DFT results

Sn3Si4C3Ge4 [R3m] (under 4 GPa) was studied in rVV10, where its average volume per atom equals 18.1 Å^3/atom.

K2AgSbS4 [Fddd] was studied in PET-MAD-S 1.6 (machine-learned potential), where its average volume per atom equals 28.8 Å^3/atom. Experiment gives K2AgSbS4 (Pnn2) a volume of 27.04 Å³/atom (diffraction).

Within PBE, HfMoN [P3m1] is found to have a N(E) within ~0.2 eV of EF of 0.309 states/eV per atom and an average Fermi velocity of 5.729 10⁵ m/s.

Within PBE, ordered In0.5Ga0.5P [R-3m] is found to have a N(E) within ~0.2 eV of EF of 0.559 states/eV per atom.

Within PBEsol, Co2ZrSi2 [I4/mmm] (biaxial ε∥ = -2%, (001) plane) is found to have an εzz (z normal to the (001) plane) of 1.498 %.

SrSc2SnO6 [R32] was studied in PBEsol, where its formation energy from the elements equals -2.80 eV per atom.

Within PBE, WCrB8 [C2/m] (biaxial ε∥ = -1.5%, (100) plane) is found to have a lattice parameter a of 7.524 Å, a b lattice parameter of 2.881 Å, a unit cell dimension c of 7.333 Å, a D_calc of 6.806 g cm⁻³, an average nearest-neighbor distance of 1.826 Å and a minimum first-shell coordination distance d_min of W of 2.186 Å.

Within SevenNet-0 (machine-learned potential), ordered SnZr0.5Ti0.5O3 [Amm2] (biaxial ε∥ = -1.5%, (001) plane) is found to have an average volume per atom of 14.2 Å^3/atom.

Within EAM (force field), face-centered cubic Au is found to have a Hill shear modulus of 27.53 GPa, a Young's modulus E in the Hill approximation of 78.29 GPa, a C11 of 186.5 GPa, a C12 of 157.5 GPa, a C44 of 42.20 GPa and a Poisson's ratio (Voigt–Reuss–Hill average) of 0.422. As measured, it has a shear modulus of 27.6 GPa (polycrystal, wire, torsional vibration), a Young's modulus of 74.5 GPa (polycrystal, cast), a C11 of 186 GPa (fcc, single crystal, 298 K), a C12 of 162 GPa (fcc), a C44 of 42 GPa (fcc) and a Poisson's ratio of 0.422.

rock-salt YSb (using the YBi cell parameters) was studied in CHGNet 0.3.0 (machine-learned potential), where its longitudinal sound speed in the polycrystalline material equals 2.949 km/s, its aggregate shear-wave velocity VS equals 1.365 km/s and its elastic Debye temperature θD equals 144.2 K.

TiSiC2 [P63mc] was studied in PBEsol, where its electron band mass equals 0.36 m_0.

Within PBE+D3(BJ), ordered WSe1.25Te0.75 [P3m1] (uniaxially strained by -2.25% along [1-100]) is found to have a unit cell dimension c of 26.40 Å, a D_calc of 9.919 g cm⁻³, an average nearest-neighbor distance of 2.572 Å, a minimum first-shell coordination distance d_min of W of 2.527 Å, a maximum first-shell bond length around tungsten of 2.715 Å and an average transverse strain of 0.382 %.

Within vdW-DF2, zinc-blende GaSb (biaxial ε∥ = +3%, (001) plane) (remark: without LO-TO splitting) is found to have a highest Γ-point phonon frequency of 171 cm-1. As measured, unstrained GaSb (zinc blende, F-43m) has a highest zone-centre phonon of 225.6 cm⁻¹ (Raman scattering).

SnSi5 [P3m1] (under +3.6% shear between [0001] and [11-20]) was studied in LDA, where its strain energy equals 3.858 meV atom⁻¹ and its stress in shear equals 1.572 GPa.

AgAuSe [P63/mmc] was studied in r2SCAN (remark: doubtful: it relaxed to a cell whose proportions differ from the given one's by over 8%; without LO-TO splitting), where its highest Γ-point phonon frequency equals 91 cm-1.

ordered SnS1.5Se0.5 [P3m1] (biaxial ε∥ = -0.75%, (0001) plane) was studied in PBE+D3(BJ), where its εzz (z normal to the (0001) plane) equals 0.614 %.

ordered Hg0.5Zn0.5S0.625Se0.375 [Cm] (uniaxially strained by +3% along [100]) was studied in PBEsol, where its calculated lowest direct bandgap equals 0.147 eV.

Within PBEsol, LaTi2ScO6 [Cm] is found to have an average volume per atom of 11.9 Å^3/atom.

Cs2CoSe2 [Ibam] (biaxial ε∥ = -1.6%, (100) plane) was studied in PBEsol (remark: not the ground state), where its average volume per atom equals 32.9 Å^3/atom.

Within PBEsol, γ-Ni (uniaxially strained by -0.8% along [001]) is found to have a N(E) within ~0.2 eV of EF of 1.646 states/eV per atom, an average Fermi velocity of 2.860 10⁵ m/s, a spin polarisation of the electronic states near the Fermi level of -79.45 %, a maximum local spin moment of 0.628 μB, a strain energy of 0.384 meV atom⁻¹ and a uniaxial stress (tension positive) of -1.393 GPa. In the lab, unstrained Ni (fcc, Fm-3m) shows an ordered moment of 0.6 μB (for Ni, 0 K, neutron diffraction).

Co9S8 [Fm-3m] (under biaxial strain of +2% in the (001) plane, other dimensions fixed) was studied in WC, where its N(E) within ~0.4 eV of EF equals 0.469 states/eV per atom.

ErZnPb [F-43m] (biaxial ε∥ = -3%, (001) plane) was studied in PBEsol (remark: not the ground state), where its D_calc equals 10.35 g cm⁻³, its average nearest-neighbor distance equals 2.842 Å, its minimum first-shell coordination distance d_min of Zn equals 2.842 Å, its maximum first-shell bond length around zinc equals 2.842 Å and its εzz (z normal to the (001) plane) equals 2.060 %.

Zr3Si3N8 [R3] was studied in MACE-MPA-0 (machine-learned potential), where its C44 equals 57.09 GPa, its Poisson's ratio (Voigt–Reuss–Hill average) equals 0.282, its longitudinal sound speed in the polycrystalline material equals 6.787 km/s, its aggregate shear-wave velocity VS equals 3.742 km/s and its elastic Debye temperature θD equals 543.5 K.

ordered Ta0.5Nb0.5O2 [Pmn21] was studied in SevenNet-0 (machine-learned potential), where its Hill shear modulus equals 67.57 GPa, its Young's modulus E in the Hill approximation equals 181.7 GPa, its Poisson's ratio (Voigt–Reuss–Hill average) equals 0.344, its longitudinal sound speed in the polycrystalline material equals 6.082 km/s, its aggregate shear-wave velocity VS equals 2.963 km/s and its elastic Debye temperature θD equals 431.1 K.